BaSbAsO6 in P312 by mBJ → conduction-band effective mass 0.62 m₀
ZrTi₂WC₄ in R3m, rhombohedral by MACE-MPA-0 (machine-learned potential) → ΔHf -0.6 eV atom⁻¹
SnTiTe in P4/nmm, tetragonal, lattice fixed to that of ZrSnTe by r2SCAN → nearest-neighbor distance averaged over all atoms 3.013 Å, ⟨dNN⟩ (Ti site, 9-fold coordination) 3.084 Å
SnAuSb in Pmn2₁, orthorhombic by PBEsol → ΔHf -0.1 eV atom⁻¹
RuPSe in P21/c by vdW-DF3-opt1 (remark: doubtful: it includes the strain energy of another functional's geometry) → ΔHf -0.5 eV atom⁻¹
SnGaZn₂Au₄La₂ in C222, orthorhombic by MACE-MPA-0 (machine-learned potential) → polycrystalline transverse sound velocity 1.180 km/s, elastic Debye temperature θD 141.7 K
K₃Rb₃Te₂SSe₃ in R3, rhombohedral by PBEsol → ΔHf -0.9 eV atom⁻¹
SnZnZrCd in Pmmm, orthorhombic by PBEsol → average DOS within approximately ±0.2 eV of the Fermi level 0.349 states/eV per atom, mean carrier speed at the Fermi energy 6.704 10⁵ m/s, arithmetic mean of the Voigt and Reuss shear moduli 51.46 GPa, isotropic Young's modulus in the Voigt–Reuss–Hill (VRH) scheme 131.4 GPa, ħω_p (directional average) 5.300 eV, direction-averaged resistivity scaling figure of merit (ρ0λ) 15.28 10⁻¹⁶ Ω m²
Ni₂CoIrSi₂ in P4mm, tetragonal by SevenNet-l3i5 (machine-learned potential) → elastic stiffness coefficient c44 76.65 GPa, Voigt-Reuss-Hill Poisson ratio ν_VRH 0.379
GaSr₃O in Pm-3m, cubic by PBEsol → average DOS within approximately ±0.2 eV of the Fermi level 1.023 states/eV per atom, arithmetic mean of the Voigt and Reuss shear moduli 19.86 GPa, isotropic Young's modulus in the Voigt–Reuss–Hill (VRH) scheme 51.59 GPa, elastic stiffness coefficient c11 56.16 GPa, elastic stiffness coefficient c12 35.97 GPa, elastic stiffness coefficient c44 31.17 GPa
ZnBa₂AsSb in P2₁/m, monoclinic by GW (G₀W₀@r²SCAN) → computed band gap 1.0 eV
MoP in P-6m2 by PBEsol → volume per atom 14 A^3/atom [experiment: volume 14.35 Å³/atom (diffraction)]